{"formula": "TlHgCl3", "sg": "Pnma, orthorhombic", "case": "(010) surface plane, d_slab = 8.6 Å", "xc": "HSE06 hybrid DFT", "calculated band gap [eV]": 3.94, "expt.": "bulk TlHgCl3 (Pnma): band gap 2.74 eV (single crystal, 292 K, optical absorption edge)"}
{"formula": "Ta3Au2", "sg": "I4/mmm, tetragonal", "case": "(001) surface plane, d_slab = 15.2 Å", "xc": "r²SCAN+SOC", "density of states within about 0.2 eV of the Fermi level [states/eV per atom]": 0.719}
{"formula": "palmierite-type Ba3V2O8", "case": "Ir_V, site fraction 1/8", "xc": "PBE0", "remark": "doubtful", "calculated widest gap near the Fermi level [eV]": 3.742, "expt.": "undoped Ba3V2O8 (rhombohedral, R-3m): optical gap 4.0 eV (fundamental absorption boundary, optical absorption)"}
{"formula": "SrPdZnGe2", "sg": "I-4m2, tetragonal", "case": "(100) surface plane, d_slab = 6.4 Å", "xc": "HSE06 hybrid DFT", "remark": "doubtful", "density of states within about 0.2 eV of the Fermi level [states/eV per atom]": 0.337}
{"formula": "As1 B4 N1 P2", "sg": "Cm", "case": "Zn-on-B substitution (next to 3 As and 1 P), sublattice concentration 1/16", "xc": "HSE06 hybrid DFT", "remark": "doubtful: it includes the strain energy of another functional's geometry", "substitution energy [eV]": 2.69}
{"formula": "VRhNiZn", "sg": "P4mm, tetragonal", "xc": "r2SCAN meta-GGA", "density of states within about 0.2 eV of the Fermi level [states/eV per atom]": 0.905, "mean Fermi velocity [10⁵ m/s]": 3.003}
{"formula": "TiMo4", "sg": "R-3m", "case": "Sc substituting for Ti, 1 in 7", "xc": "GGA-PBEsol", "density of states within about 0.4 eV of the Fermi level [states/eV per atom]": 0.609}
{"formula": "Hg7STe6", "sg": "I-4m2, tetragonal", "case": "Sb_Hg (site 4 of 4), site fraction 1/14", "xc": "HSE06 hybrid DFT", "calculated widest gap near the Fermi level [eV]": 0.346, "calculated gap between filled and empty levels [eV]": 0.000}
{"formula": "Ti2AlC MAX phase", "sg": "P63/mmc", "case": "Ag substituting for Al, 1 in 8", "xc": "r²SCAN-L", "remark": "doubtful: it includes the strain energy of another functional's geometry", "substitution energy [eV]": 1.41}
{"formula": "WSi2C3", "sg": "I-4m2, tetragonal", "case": "(100) surface plane, d_slab = 7.8 Å", "xc": "r2SCAN meta-GGA", "work function [eV]": 4.94}
{"formula": "Nb8Ge", "sg": "Fmmm", "case": "(100) surface, 9.2 Å film", "xc": "r2SCAN meta-GGA", "work function [eV]": 4.33}
{"formula": "CsBeBr3", "sg": "Cmc21, orthorhombic", "xc": "HSE06 hybrid DFT", "formation energy [eV/atom]": -1.56}
{"formula": "KNa2GaH6", "sg": "Fm-3m, cubic", "xc": "HSE06 hybrid DFT", "remark": "doubtful: the cell and its end members may not have kept one structure", "energy of mixing from K3GaH6 and Na3GaH6 in the Fm-3m structure [meV/atom]": 113.7}
{"formula": "NbPt3", "sg": "I4/mmm, tetragonal", "xc": "GGA-PBEsol", "density of states within about 0.4 eV of the Fermi level [states/eV per atom]": 0.558}
{"formula": "CaSc2Pd2", "sg": "P4/mbm, tetragonal", "xc": "HSE06 hybrid DFT", "remark": "doubtful", "density of states within about 0.2 eV of the Fermi level [states/eV per atom]": 0.513}
{"formula": "ordered AgAlS0.5Se1.5", "sg": "C2, monoclinic", "xc": "HSE06 hybrid DFT", "onset of strong absorption (10 per μm) [eV]": 4.028, "reflectance at 589 nm [%]": 17.59, "refractive index at 589 nm": 2.445, "extinction coefficient at 589 nm": 0.000, "refractive index at 193 nm": 2.513, "extinction coefficient at 193 nm": 1.523}